First-principles data

DFT (LDA) gives KCO2H (Cmcm) a ΔE_f of -1.5 eV/atom. In the lab, KCO2H (Cmcm) shows a formation enthalpy of -679.7 kJ/mol (298.15 K, critically evaluated thermochemical data).

DFT-PBEsol predicts that a neutral vacant Al site (Va_Al) in cubic Laves phase YbAl2 (24-atom host supercell, Yb-rich regime) has a ΔE_f of 1.1 eV.

hybrid DFT (HSE06) predicts that a (110)-oriented surface of tetragonal PtAg3Zn4 (P4/mmm, #123) (d_slab = 8.2 Å) has a calculated E_g of 0.0 eV.

DFT-PBEsol predicts that cubic K2UBr6 (Fm-3m, #225) has a max. atomic spin moment m_s of 1.920 μB.

DFT-PBEsol predicts that a neutral Sc-on-Ir antisite (Sc_Ir) in cubic ScTiIrCo (F-43m, #216) (32-atom host supercell) has a mean density of states in a window of roughly ±0.4 eV centred on E_F of 0.816 states/eV per atom, a spin polarisation near the Fermi level of 8.00 %, a net spin magnetization integrated over the cell of 4.992 μB and a max. atomic spin moment m_s of 0.812 μB.

hybrid DFT (HSE06) gives a neutral Mo vacancy in La2MoO6 (P21/c) (36-atom cell) an average outward breathing displacement of the defect's nearest neighbours of 0.161 Å and a greatest distance moved by any host atom of 0.735 Å.

DFT-PBEsol gives the (100) surface of Pt4Au (I4/m) (9.4 Å film) a mean density of states in a window of roughly ±0.2 eV centred on E_F of 1.624 states/eV per atom.

BLYP predicts that a neutral vacant N site (Va_N) (next to 5 Nb and 1 Ti) in monoclinic Ti3Nb3C2N4 (Pm, #6) (24-site supercell, all Δμ = 0 relative to the elemental phases) (remark: doubtful: it includes the strain energy of another functional's geometry) has a ΔE_f of 1.8 eV.

optB86b-vdW predicts that monoclinic Ca2Al2SiGeO8F2 (C2, #5) has a conduction-band effective mass of 0.48 m₀.

DFT (r2SCAN) predicts that monoclinic Cd5S2Se3 (Cm, #8) has a lattice constant a of 14.15 Å, a unit-cell parameter b of 4.269 Å, a c of 10.46 Å, a crystal density of 5.218 g/cm^3, an average nearest-neighbor distance ⟨d_NN⟩ of 2.591 Å and a conventional unit cell angle β of 119.6 °.

r2SCAN+D3(BJ) predicts that a Ba substitutional on Rb (Ba_Rb) (site 2 of 2) in rhombohedral Rb4KH5 (R-3m, #166) (1/12 substitution) has a substitutional energy of 0.3 eV.

PET-MAD-S 1.6 (machine-learned potential) predicts that hexagonal Mg3Ir2CuIn3 (P-62m, #189) has a volume per atom of 18 Å³/atom.

HSE06+D3 gives monoclinic Hf2SnS4Se2 (Cm, #8) a mean interlayer distance of 6.213 Å.

hybrid DFT (HSE06) predicts that a Fe substitutional on Ni (Fe_Ni) in trigonal Ni2Cu4Al9 (P-3m1, #164) (1/6 substitution) has a substitutional energy of 1.7 eV.

r2SCAN+D3(BJ)-ATM predicts that tetragonal Cs4RbCuO2Se (P4/mmm, #123) has a calculated largest E_g near the Fermi energy of 1.034 eV and a calculated E_LUMO − E_HOMO of 1.034 eV.

N12 predicts that a (10-11)-oriented surface of rhombohedral Co3Ni2 (R-3m, #166) (d_slab = 8.5 Å) has a work function φ of 4.3 eV.

HISS gives the (100) surface of ScGa (Cmcm) (7.9 Å film) a work function φ of 3.6 eV.

DFT (r2SCAN) predicts that a neutral Ru-on-Hf antisite (Ru_Hf) in trigonal Sc2HfRu3 (P-3m1, #164) (36-atom host supercell) has an average outward breathing displacement of the defect's nearest neighbours of -0.071 Å and a greatest distance moved by any host atom of 0.092 Å.

DFT-PBEsol predicts that a neutral vacant In site (Va_In) (site 2 of 5) in orthorhombic In8N3As5 (Pmm2, #25) (32-atom host supercell) (remark: doubtful) has a net spin magnetization integrated over the cell of 0.433 μB and a max. atomic spin moment m_s of 0.119 μB.

DFT-PBEsol gives a (100)-oriented surface of tetragonal RhAu8 (I4/mmm, #139) (d_slab = 8.6 Å) (remark: doubtful) a work function φ of 5.1 eV.

DFT (r2SCAN) gives a neutral Te vacancy (site 2 of 2) in NbMo3Se6Te2 (P3m1) (36-atom cell) a mean density of states in a window of roughly ±0.4 eV centred on E_F of 0.261 states/eV per atom.

SevenNet-l3i5 (machine-learned potential) gives a neutral Al interstitial in Sr2Pd3AlSi4 (P-4m2) (30-atom cell, from the pure elements) (remark: doubtful: the cell, or its vacuum, may be too small for this result) a ΔE_f of 1.1 eV.

DFT (LDA) predicts that an Y substitutional on In (Y_In) in delafossite AgInO2 (R-3m, #166) (1/7 substitution) has a calculated largest E_g near the Fermi energy of 0.615 eV and a calculated E_LUMO − E_HOMO of 0.615 eV. Experimentally, undoped AgInO2 (α, delafossite, R-3m) has a band gap of 1.92 eV.

DFT-PBEsol gives a (0001)-oriented surface of rhombohedral VCo2Ni (R-3m, #166) (d_slab = 6.0 Å) (remark: doubtful) an average nearest-neighbor distance ⟨d_NN⟩ of 2.438 Å, a z_max − z_min of the slab's atomic positions of 4.021 Å and a shortest interatomic contact of 2.428 Å.